Simulation summary

With revPBE, we obtain for RbAuC₂N₂ (space group R3̄) ((0001) in-plane biaxial strain of +1.6%, no out-of-plane cell relaxation) a strain energy per atom of 0.751 meV/atom and a mean in-plane stress (negative in compression) of 0.239 GPa.
Calculations on B₂NP (space group R3m) with SevenNet-0 (machine-learned potential) yield a volume per atom of 8.7 Å³/atom.
With LDA, we obtain for Sn5CdO6 (space group P4mm) a density of electronic states g(E) within roughly 0.4 eV on either side of the Fermi level of 0.169 states/eV per atom.
With r2SCAN, we obtain for Cs₂MoNaF₆ (cesium molybdenum sodium fluoride) (space group Fm3̄m) a volume per atom of 17.2 Å³/atom.
Calculations on ordered AgTa₀.₅Nb₀.₅O₃ (space group R3) (under biaxial strain of -1% in the (112̄0) plane) with PET-OMAD-S+D3(BJ) (machine-learned potential) yield a volume per atom of 11.6 Å³/atom.
With PBEsol, we obtain for the Ir-Cu compound IrCu₂ (space group I4/mmm) a lattice parameter a of 2.634 Å, a unit-cell parameter c of 10.69 Å, a ρ_calc of 14.30 g/cm3, a mean distance to the closest neighbouring atom of 2.545 Å, a minimum distance from Cu to its nearest neighbors of 2.512 Å and a longest center-to-vertex distance in the Cu coordination polyhedron of 2.634 Å.
Calculations on the Pd-Ni compound Pd₃Ni₅ (space group P2/m) (+2.25% [100]/[010] shear strain) with PBEsol yield a net spin moment of 0.56 μB per atom.
With r2SCAN, we obtain for hexagonal nickel selenide (under 5 GPa) (remark: without LO-TO splitting) an ω_max(Γ) of 235 1/cm.
Calculations on GeHf₃O₈ (space group Cmmm) with HSE06@PBE yield a computed energy band gap of 4.13 eV.
With PET-MAD-S 1.6 (machine-learned potential), we obtain for Hg₂MgZn₃Se₆ (mercury magnesium zinc selenide) (space group Cm) a K_0 of 53 GPa.
Calculations on the Pt-Al compound Pt₂Al₃ (space group P3̄m1) with PBEsol yield a density of electronic states g(E) within roughly 0.2 eV on either side of the Fermi level of 0.178 states/eV per atom.
With LDA, we obtain for ordered Cd₀.₂₅Mg₀.₅Zn₀.₂₅S₀.₇₅Se₀.₂₅ (space group Cm) (under biaxial strain of +1.2% in the (001) plane) an orientationally averaged effective hole mass (harmonic average) of 0.414 m_0, a strain energy per atom of 1.092 meV/atom and a mean in-plane stress (negative in compression) of 0.695 GPa.
Calculations on zinc-blende CdTe (space group F-43m) (+3% biaxial strain in the (111) plane, other dimensions held) with r2SCAN yield a lowest optical-branch frequency at the BZ center (negative for an imaginary mode) of 120.8 1/cm.
With r2SCAN, we obtain for Y₂BiO₂ (yttrium bismuth oxide) (space group I4/mmm) (under biaxial strain of +1.5% in the (001) plane) a lowest optical-branch frequency at the BZ center (negative for an imaginary mode) of 54.00 1/cm.
Calculations on marcasite iron disulfide (space group Pnnm) (under biaxial strain of +3% in the (001) plane) with HSE06 yield a computed energy band gap of 1.88 eV.
With r2SCAN, we obtain for the Cd-Al compound CdAl₂ (space group P3̄m1) (remark: without LO-TO splitting) an ω_max(Γ) of 281 1/cm.
Calculations on a two-dimensional (2D) nanosheet of indium monosulfide (InS) with WC yield a computed direct band gap of 2.384 eV.
Calculations on WVO₄ (tungsten vanadium oxide) (space group Cmmm) ([100] axis strained by +2.4%, remaining dimensions unchanged) with PBE yield a net spin moment of 0.36 μB per atom.
With LDA, we obtain for Sr2AsF (space group P4/mmm) (-1% biaxial strain in the (001) plane) a volume per atom of 24.3 Å³/atom.
With r2SCAN, we obtain for cubic pyrochlore bismuth pyrotitanate a volume per atom of 12.5 Å³/atom.
Calculations on Ga3Al2As2Sb3 (space group Imm2) with PBE yield a computed direct band gap of 0.338 eV.
Calculations on barium iron tantalate (Ba₂FeTaO₆) (space group P4/mmm) (under biaxial strain of +1.5% in the (001) plane) with PBE (remark: not the ground state) yield a lattice strain Δd/d_0 of the (001) planes of -1.500 %.
Calculations on Ba₂TiSnO₆ (barium titanium tin oxide) (space group P4/mmm) (lattice fixed to that of Sr₂TiSnO₆) with LAK yield a computed direct band gap of 2.878 eV.
With SCAN, we obtain for trirutile magnesium antimonate an effective mass of electrons of 0.29 m_0.
Experimentally, unstrained BAs (F-43m) has a volume of 13.63 Å³/atom (diffraction). With SevenNet-l3i5 (machine-learned potential), we obtain for cubic boron arsenide (under biaxial strain of +1% in the (001) plane) a volume per atom of 14.1 Å³/atom.
Calculations on Pb₂ScVO₆ (lead scandium vanadium oxide) (space group Amm2) with r2SCAN yield a ΔE_f of -2.39 eV per atom.
When GaP0.25As0.75 (alloy, F-43m) is measured, the electron mass is 0.15 m_e (5.7e+18 carriers per cm³, 300 K, n-type, reflectivity and Faraday rotation). With PW91, we obtain for ordered GaP₀.₂₅As₀.₇₅ (space group Pc) (under biaxial strain of +1% in the (010) plane) (remark: doubtful: the gap is so narrow that the bands may be inverted) an effective mass of electrons of 0.02 m_0.
With PBE, we obtain for ordered In₀.₅Al₀.₅As₀.₅P₀.₅ (space group P3m1) a volume per atom of 24.9 Å³/atom.
Calculations on ZrNbN2 (space group R-3m) with PET-OMAD-S (machine-learned potential) yield a volume per atom of 11.1 Å³/atom.
With PET-OMat-S+D3(BJ) (machine-learned potential), we obtain for ordered Ga₀.₅Al₀.₅P₀.₅Sb₀.₅ (space group Pmm2) (under biaxial strain of +2% in the (010) plane) (remark: without LO-TO splitting) an ω_max(Γ) of 395 1/cm.
Calculations on CoAgB₂ (cobalt silver boride) (space group Amm2) with LDA (remark: doubtful: it includes the strain energy of another functional's geometry) yield a ΔE_f of 0.31 eV per atom.
Calculations on PbGe (lead germanide) (space group F4̄3m) (under 4 GPa) with PET-OMat-S (machine-learned potential) yield a K_0 of 53 GPa.